According to MS2, a sheet of Sb2SSeTe has a calculated widest gap near the Fermi level of 0.791 eV and a calculated gap between filled and empty levels of 0.791 eV. According to PBE+D4, the H_{i}^{0} defect in SrGa2H2 (P-3m1) (30-atom cell, from the pure elements) (remark: doubtful: it includes the strain energy of another functional's geometry) has a defect formation energy of 1.1 eV. At the LDA (VWN) level, TiSi(010) (Cmmm) (10.3 Å film) (remark: doubtful: it includes the strain energy of another functional's geometry) shows a surface energy of 1.5 J/m². At the SevenNet-l3i5 (machine-learned potential) level, the V_{Sr}^{0} defect in SrPtAs (P6_3/mmc) (24-atom cell, from the pure elements) shows a defect formation energy of 3.7 eV. According to DFT-PBEsol, FePtSi4(11-20) (R-3m) (5.7 Å film) (remark: doubtful) has a work function of 4.9 eV. At the HSE06@PBE level, an ultrathin sheet of WMoSe2Te2 (Cm) (1 layer) shows a calculated smallest direct gap of 1.812 eV. At the MACE-MPA-0 (machine-learned potential) level, CdCu2SiSe4 (Pmn21) shows an energy of formation of -0.4 eV per atom. At the DFT-PBEsol level, Ti2CoNiSi8 (Cmmm) shows a density of states within about 0.4 eV of the Fermi level of 0.384 states/eV per atom. According to DFT (LDA), an ultrathin sheet of TiMoSe4 (Pmma) (3 layers) has a density of states within about 0.2 eV of the Fermi level of 0.585 states/eV per atom. According to DFT (LDA), LuAuGe(11-20) (P6_3mc) (8.7 Å film) has a mean distance to the nearest neighbour of 2.639 Å, a distance between the film's outermost nuclei of 6.885 Å and a shortest distance between two atoms of 2.546 Å. According to DFT (LDA), S substituting for N (next to 2 Al and 2 Ga) in GaAl2N3 (Cmc21) (1 in 18) (remark: doubtful: it includes the strain energy of another functional's geometry) has a substitution energy of 4.0 eV. At the HSE06@PBE level, Al2AsP (P3m1) shows a calculated widest gap near the Fermi level of 1.907 eV and a calculated gap between filled and empty levels of 1.907 eV. According to DFT-PBEsol, ThOSe (P4/nmm) has a calculated band gap of 0.6 eV. Experimentally, it has a band gap of 1.65 eV (single crystal, single-crystal optical absorption). At the DFT-PBE level, the Ge_{Si}^{0} defect (site 7 of 13) in GeSi13 (R3m) (42-atom cell, Si-rich) shows a defect formation energy of 0.0 eV. At the PET-OMat-S (machine-learned potential) level, Fe3NiB2 (Fmm2) (remark: without LO-TO splitting) shows a top optical phonon of 523 cm⁻¹. According to DFT-PBEsol, the Sb_{Ge} defect in HfGeO4 (Cmmm) (under -0.8% of biaxial strain in the (010) plane (on the ordered crystal's own axes), 1 in 4) (remark: doubtful) has a substitution energy of 2.0 eV. At the r²SCAN+SOC level, the (100) surface of β-tin-type InSb (I-4m2) (14.5 Å film) shows a calculated band gap of 0.0 eV. In the lab, bulk InSb (ZnS type, F-43m) shows a band gap of 0.17 eV (298 K). At the DFT-PBE level, the In_{Mo} defect (site 2 of 2) in Mo3CrN4 (P-6m2) (1 in 12) (remark: doubtful) shows a density of states within about 0.4 eV of the Fermi level of 0.508 states/eV per atom. According to DFT-PBE, beta-Sn3N4(0001) (P6_3/m) (6.9 Å film) has an electron affinity of 5.5 eV. According to DFT-PBEsol, the Zn_{Au} defect in A15 Ta3Au (25% Zn) has a lattice constant a of 5.162 Å, a mean distance from the doped site to its 12 nearest neighbours of 2.791 Å and a change in volume per atom of -0.588 %. At the PET-OMat-S (machine-learned potential) level, CdCrSe2 (R3m) shows a shear modulus (Hill average) of 6.92 GPa, a Young's modulus (Hill average) of 19.80 GPa, an elastic constant C11 of 64.77 GPa, an elastic constant C12 of 43.95 GPa, an elastic constant C13 of 37.68 GPa and an elastic constant C33 of 65.15 GPa. At the PBE+SOC level, Hg2AsI (R3m) shows a density of states within about 0.4 eV of the Fermi level of 0.102 states/eV per atom. According to RPBE, the (101) surface of KFe2As2 (I4/mmm) (7.1 Å film) has a net moment of 0.6 μB per atom. At the PBEsol+D3(BJ) level, the Ag_{Bi}^{0} defect in AgBiS2 (R-3m) (28-atom cell) shows a calculated widest gap near the Fermi level of 0.711 eV and a calculated gap between filled and empty levels of 0.000 eV. Experiment gives undoped AgBiS2 (alloy, Fm-3m) a band gap of 0.79 eV (photothermal deflection spectroscopy).